{"compound": "Ti4W5", "space_group": "P-3m1", "method": "DFT (PBEsol)", "ΔEf [eV per atom]": 0.01}
{"compound": "tetragonal Co3MoRu3Ti", "space_group": "P4mm", "method": "mBEEF", "D(E) averaged from about 0.2 eV below to about 0.2 eV above EF [states/eV per atom]": 1.019}
{"compound": "orthorhombic sulfur (S)", "space_group": "Cmme", "system": "under 4 GPa", "method": "r2SCAN+D3(BJ)", "remark": "without LO-TO splitting", "highest-frequency Γ mode without LO–TO splitting [cm⁻¹]": 762, "experiment": "S (orthorhombic S8, Fddd) at ambient pressure: highest zone-centre phonon 470 cm⁻¹ (powder, Raman)"}
{"compound": "orthorhombic Al2GaN4Sc", "space_group": "Pmm2", "method": "DFT (PBEsol)", "ΔEf [eV per atom]": -1.26}